Simulation summary

1. triclinic ordered Zr₀.₅Ti₀.₅VSi₄ (space group P1), neutral silicon vacancy defect (Va(Si)) (next to 6 Si, 2 Ti, 2 V and 2 Zr), 36-atom cell: GGA-PBEsol electronic density of states near the Fermi level (within about 0.4 eV) 0.434 states/eV per atom
2. rhombohedral Al₄Hf₂NbC₆ (space group R3̄m), tungsten-for-hafnium substitution (WHf), 1 in 8: r²SCAN electronic density of states near the Fermi level (within about 0.4 eV) 0.172 states/eV per atom
3. cubic Ti₃Zn₃N (space group Fd3̄m), indium-for-zinc substitution (InZn) (6-fold site), 1 in 12: HSE12s electronic density of states near the Fermi level (within about 0.4 eV) 0.512 states/eV per atom
4. MnPt4Fe5 (space group P4/m): GGA-PBEsol (remark: doubtful) electronic density of states near the Fermi level (within about 0.4 eV) 0.874 states/eV per atom
5. tetragonal Cr₂Co (space group I4/mmm), neutral chromium-on-cobalt antisite defect (CrCo), 27-atom cell: MS-PBEl electronic density of states near the Fermi level (within about 0.4 eV) 0.880 states/eV per atom
6. HfZr2TiSi8 (space group Amm2): r²SCAN+SOC electronic density of states near the Fermi level (within about 0.4 eV) 0.253 states/eV per atom
7. monoclinic Pt₇PdGe₃Si₅ (space group Pm), neutral silicon vacancy defect (VSi) (site 4 of 5), 32-atom cell: r²SCAN electronic density of states near the Fermi level (within about 0.4 eV) 0.223 states/eV per atom
8. orthorhombic ordered Sn₀.₂₅Si₁.₂₅Ge₀.₅C (space group Pmm2), neutral silicon vacancy defect (VSi) (site 5 of 5), 48-atom cell: GGA-PBEsol electronic density of states near the Fermi level (within about 0.4 eV) 0.107 states/eV per atom
9. tetragonal Ba₂Pd₄Zn₃Ga (space group P4̄m2), neutral gallium-on-zinc antisite defect (GaZn) (4-fold site), 30-atom cell: r²SCAN+SOC electronic density of states near the Fermi level (within about 0.4 eV) 0.445 states/eV per atom
10. omega-titanium, lanthanum at a substitutional site (LaTi) (14-fold site), 11.1% La: HSE03 electronic density of states near the Fermi level (within about 0.4 eV) 0.953 states/eV per atom
11. orthorhombic Ba₂Ir₃AgSn₄ (space group C222), bismuth-for-tin substitution (BiSn) (site 1 of 3), 1 in 12: r²SCAN+SOC electronic density of states near the Fermi level (within about 0.4 eV) 0.641 states/eV per atom
12. orthorhombic CaV₂O₄ (space group Cmcm): WC electronic density of states near the Fermi level (within about 0.4 eV) 0.569 states/eV per atom, spin polarization near the Fermi level 83.22 %, maximum local spin moment 1.750 μB; vs experimental value: CaV2O4 (antiferromagnetic low-temperature phase, P21/c): ordered moment = 1.06 μB (for V, neutron powder diffraction)
13. Hf3Si2 (space group P4/mbm), Pb substituting for Hf (6-fold site), 1 in 18: MVS electronic density of states near the Fermi level (within about 0.4 eV) 0.486 states/eV per atom
14. TaPd9Ga2 (space group I4/mmm): r²SCAN electronic density of states near the Fermi level (within about 0.4 eV) 0.426 states/eV per atom
15. HfCu4Zn (space group F-43m), Zr substituting for Hf, 1 in 4: HSE electronic density of states near the Fermi level (within about 0.4 eV) 0.218 states/eV per atom
16. trigonal Cu₃Ru₃Ir₂ (space group P3̄m1): GGA-PBEsol electronic density of states near the Fermi level (within about 0.4 eV) 0.828 states/eV per atom
17. monoclinic HfTi₂Te₂Se₄ (space group C2/c): HSE06+D3(BJ) electronic density of states near the Fermi level (within about 0.4 eV) 0.155 states/eV per atom
18. cubic TiCu₂Al (space group Fm3̄m), zirconium-for-copper substitution (ZrCu), 1 in 16: r²SCAN+D3(BJ)-ATM+SOC electronic density of states near the Fermi level (within about 0.4 eV) 0.502 states/eV per atom
19. tetragonal MgSc₂Ru₄Al (space group P4/mmm), neutral ruthenium vacancy defect (VRu), 32-atom cell: HSE electronic density of states near the Fermi level (within about 0.4 eV) 0.624 states/eV per atom
20. cubic ZrAgZn₂ (space group Fm3̄m), magnesium-for-zinc substitution (MgZn), 1 in 16: GGA-PBEsol electronic density of states near the Fermi level (within about 0.4 eV) 0.424 states/eV per atom
21. monoclinic In₅CPN₃ (space group Cm): GGA-PBEsol (remark: doubtful: the cells may differ in a second way, such as a distortion that only some of them made, so their differences needn't come from the stated change) electronic density of states near the Fermi level (within about 0.4 eV) 0.312 states/eV per atom
22. tetragonal La₅GaAl₂ (space group I4/mcm), indium-for-aluminum substitution (InAl), 1 in 8: r²SCAN electronic density of states near the Fermi level (within about 0.4 eV) 0.963 states/eV per atom
23. Cu2Sb-type manganese aluminum germanide, gold-for-germanium substitution (AuGe), 1 in 8: HSE electronic density of states near the Fermi level (within about 0.4 eV) 0.329 states/eV per atom, spin polarization near the Fermi level -32.93 %, total spin magnetic moment of the cell 25.9 μB, maximum local spin moment 3.510 μB
24. monoclinic CaHf₂Ni₉ (space group C2/m): r²SCAN electronic density of states near the Fermi level (within about 0.4 eV) 0.870 states/eV per atom, spin polarization near the Fermi level -26.12 %, maximum local spin moment 0.308 μB
25. hexagonal TiMo₇N₈ (space group P6̄m2), carbon-for-nitrogen substitution (CN) (site 4 of 4), 12.5% C: DFT-LDA electronic density of states near the Fermi level (within about 0.4 eV) 0.455 states/eV per atom
26. trigonal ordered Hf₀.₅Ti₁.₅CAs (space group P3m1), tantalum-for-titanium substitution (TaTi) (site 1 of 3), 1 in 12: GGA-PBEsol electronic density of states near the Fermi level (within about 0.4 eV) 0.522 states/eV per atom
27. monoclinic Ca₃Pd₄Bi₂ (space group C2/m): r²SCAN+SOC electronic density of states near the Fermi level (within about 0.4 eV) 0.344 states/eV per atom
28. tetragonal CaCo₄In₆ (space group I4̄2m): HISS electronic density of states near the Fermi level (within about 0.4 eV) 0.275 states/eV per atom, spin polarization near the Fermi level -26.90 %, maximum local spin moment 1.800 μB
29. Pt2AgSn4 (space group R-3m), neutral Pt-on-Sn antisite (6-fold site), 28-atom cell: HSE electronic density of states near the Fermi level (within about 0.4 eV) 0.299 states/eV per atom
30. tetragonal BaRh₂Zn₂ (space group I4/mmm), cesium-for-barium substitution (CsBa), 1 in 5: r²SCAN+SOC electronic density of states near the Fermi level (within about 0.4 eV) 0.522 states/eV per atom
31. 2H-elemental silver, molybdenum at a substitutional site (MoAg), 1 in 36: GGA-PBEsol electronic density of states near the Fermi level (within about 0.4 eV) 0.366 states/eV per atom, spin polarization near the Fermi level -1.54 %, total spin magnetic moment of the cell 2.111 μB, maximum local spin moment 1.829 μB
32. monoclinic Ba₃Sr₃Ir₃AlGa₂ (space group Cm): DFT-LDA electronic density of states near the Fermi level (within about 0.4 eV) 0.770 states/eV per atom